DFT results

According to PBEsol, rock-salt CaSe (space group Fm-3m, cubic) has a mean electron effective mass of 0.37 m_e.
According to LDA, TiSiC2 (space group P3m1) (-2% uniaxial strain along [0001]) has a mean electron effective mass of 0.23 m_e.
At the LDA level, KTaO3 (space group Pm-3m, cubic) (under 5 GPa pressure) shows a mean electron effective mass of 0.37 m_e. Measurements on KTaO3 (perovskite, Pm-3m) at ambient pressure find an electron mass of 0.8 m_e (density-of-states, Seebeck coefficient).
At the PBEsol level, ZnTe (under 2 GPa pressure) shows a mean electron effective mass of 0.09 m_e. Experiment gives ZnTe (F-43m) at ambient pressure an electron mass of 0.12 m_e (average weighted mass).
According to PBEsol, hexagonal La2O2S (space group P-3m1, trigonal) (under 8 GPa pressure) (remark: doubtful) has a mean electron effective mass of 0.90 m_e.
At the GLLB-SC level, CaMg2Sb2 (space group P-3m1) (at 1 GPa) shows a mean electron effective mass of 0.32 m_e.
According to LDA (VWN), 2H-SnS2 has a mean electron effective mass of 0.36 m_e.
According to r²SCAN, zinc-blende BAs has a mean electron effective mass of 0.29 m_e.
At the LDA level, fluorite-type BaCl2 (under 2 GPa pressure) shows a mean electron effective mass of 0.81 m_e.
At the LDA level, Al4As3Sb (space group P3m1, trigonal) shows a mean electron effective mass of 0.13 m_e.
According to PBEsol+D3(BJ), BAl2PAs2 (space group P3m1) (remark: doubtful) has a mean electron effective mass of 0.14 m_e.
According to AM05, GaBNP (space group P3m1) (+3.6% biaxial strain in the (0001) plane, other dimensions held) (remark: doubtful: the gap is so narrow that the bands may be inverted) has a mean electron effective mass of 0.22 m_e.
According to PBE, zinc-blende ZnSe (space group F-43m) (+2% uniaxial strain along [001]) has a mean electron effective mass of 0.08 m_e. Experimentally, unstrained ZnSe (F-43m) has an electron mass of 0.13 m_e.
According to PBE, CaZn2As2 (space group P-3m1) (at 6 GPa) has a mean electron effective mass of 0.29 m_e.
According to LDA, NaI (space group Fm-3m, cubic) (under 0.5 GPa pressure) has a mean electron effective mass of 0.25 m_e.
According to PBE, InScN2 (space group P3m1, trigonal) has a mean electron effective mass of 0.21 m_e.
At the r²SCAN level, cubic perovskite KZnF3 shows a mean electron effective mass of 0.46 m_e.
At the r²SCAN level, In2AlPAs2 (space group I-4m2, tetragonal) shows a mean electron effective mass of 0.08 m_e.
At the RPBE level, zinc-blende InP (space group F-43m) (+1.5% biaxial strain in the (001) plane, other dimensions held) (remark: doubtful: the gap is so narrow that the bands may be inverted) shows a mean electron effective mass of 0.02 m_e. Experiment gives unstrained InP (cubic, F-43m) an electron mass of 0.08 m_e.
According to r²SCAN, AlBN2 (space group P-4m2, tetragonal) ([001], [100] shear strain component = +4.5%) has a mean electron effective mass of 0.42 m_e.
At the PBEsol+D3 level, B3PAsSb (space group Imm2, orthorhombic) shows a mean electron effective mass of 0.33 m_e.
At the PBEsol level, ScAlN2 (space group R3m, rhombohedral) (+0.8% strain applied along the [1-100] axis) (remark: doubtful) shows a mean electron effective mass of 1.65 m_e.
According to PBEsol, T2-MgAl2C2 (space group P-3m1, trigonal) has a mean electron effective mass of 0.36 m_e.
According to vdW-DF-cx, GaAlSb2 (space group P-4m2, tetragonal) (remark: doubtful) has a mean electron effective mass of 0.04 m_e.
According to PBEsol, zinc-blende BP (space group F-43m, cubic) (under 6 GPa pressure) has a mean electron effective mass of 0.31 m_e. When BP (zincblende, F-43m) at ambient pressure is measured, the electron mass is 0.67 m_e (300 K).
According to LDA, cubic BaF2 (space group Fm-3m) has a mean electron effective mass of 0.47 m_e.
According to PBEsol, LaOCl (space group P4/nmm, tetragonal) (under 4.5 GPa pressure) has a mean electron effective mass of 0.62 m_e.
According to LDA, InAl2PAs2 (space group I-4m2, tetragonal) (+1.5% (001) biaxial strain) has a mean electron effective mass of 0.10 m_e.
According to PBE+D3(BJ), AlIn2P2As (space group I-4m2, tetragonal) has a mean electron effective mass of 0.09 m_e.
At the RPBE+D3 level, BeTe (space group F-43m) (+1% uniaxial strain along [111]) shows a mean electron effective mass of 0.29 m_e.
According to PBEsol, Rb3LiI4 (space group Pm-3m, cubic) has a mean electron effective mass of 0.39 m_e.
At the LDA level, zinc-blende AlP (space group F-43m) (+2.4% uniaxial strain along [001]) shows a mean electron effective mass of 0.32 m_e.